DFT results

Cu3Sn2S2 (R-3m)
functional: PET-OMat-S (machine-learned potential)
V/N: 18.4 Å^3/atom

RhSn2 (Fm-3m), +2% (001) biaxial strain
functional: rev-vdW-DF2
lowest Γ-point phonon frequency excluding acoustic modes (imaginary reported as negative): 119.9 cm⁻¹

BaCO3 (R3m), -0.5% (0001) biaxial strain
functional: PBEsol
V/N: 14.7 Å^3/atom
measured: unstrained BaCO3 (Pnma): volume 15.19 Å³/atom (diffraction)

B2NP (R3m), +4.5% biaxial strain in (10-10), no Poisson relaxation
functional: GW (G0W0 from HSE06)
theoretical energy gap: 1.20 eV

MgMnGe (P4/nmm)
functional: PBEsol+DMFT
largest persistent d-electron local moment in the paramagnet: 3.009 μ_B
largest unscreened (instantaneous) d-shell local moment: 3.288 μ_B

NiCuTe (P4/nmm)
functional: LDA
remark: doubtful: it includes the strain energy of another functional's geometry
formation enthalpy: 0.01 eV atom⁻¹

Sr2IrO3 (Immm)
functional: PBEsol
B_0: 122 GPa

AlAuOSe (Cmme)
functional: PBEsol
electronic density of states near the Fermi level (within about 0.2 eV): 0.164 states/eV per atom